LiGa$_3$As$_2$Te$_2$ in P$\bar{4}$m2, no. 115, neutral Ga-site vacancy by r2SCAN -> change of the net moment by a vacancy 1 μB
NaLa3GeMo3O16 in P-4 by HSE06 -> density 5.30 g/cm³, energy above competing phases -7 meV/atom
Ce$_2$MgNi$_2$ in P4/mbm, no. 127 by r2SCAN -> volume 20.4 Å³ per atom
Na2Ga4O7 in P-31m by r2SCAN+rVV10 -> formation energy -2.06 eV per atom
Hf$_3$InN in Cmcm, no. 63 by r2SCAN -> formation energy -0.96 eV per atom
Cu$_2$HgSiSeS$_3$ in Pmn2$_1$, no. 31, (010) surface, against: water by band alignment (HSE06, as a correction to r2SCAN+rVV10) -> margin for making hydrogen at pH 7 by HSE06 -0.19 eV, margin for making oxygen at pH 7 by HSE06 0.47 eV, limiting margin for splitting neutral water by HSE06 at the most stable face -0.19 eV
Ag8CoSn3Te4S8 in Fmm2, (100) surface by r2SCAN -> surface energy 0.35 J/m²
EuMoO$_4$ (europium(II) molybdate) in I4$_1$/a, no. 88, (112) surface by r2SCAN+U+rVV10 -> surface energy 0.84 J/m²
NaCuZrSe$_3$ in Pnma, no. 62 by r2SCAN+rVV10 -> formation energy -1.25 eV per atom
hexagonal barium cobaltate by r2SCAN -> volume 13.0 Å³ per atom; vs observed: BaCoO3 (P-6m2): volume = 13.11 Å³/atom (diffraction)
Ba2GeN in P21/c by HSE06 -> computed band gap 0.60 eV
BaTiTeO$_6$ in P$\bar{3}$1c, no. 163 by r2SCAN -> density 4.98 g/cm³, energy above competing phases -45 meV/atom, cohesive energy 5.35 eV/atom
PbLa$_4$Se$_3$ in I4/mmm, no. 139 by r2SCAN+rVV10 -> density 6.86 g/cm³, energy above competing phases 1 meV/atom, cohesive energy 5.43 eV/atom, states at Fermi level 0.41 per eV per atom
Zr$_4$SiAs in P4/mcc, no. 124 by r2SCAN -> volume 19.6 Å³ per atom
SrHf4N5 in I4/m by r2SCAN -> density 11.57 g/cm³, energy above competing phases 167 meV/atom, cohesive energy 6.75 eV/atom, states at Fermi level 0.24 per eV per atom
LiMg3Rh2 in P-3m1 by r2SCAN -> bulk modulus 86 GPa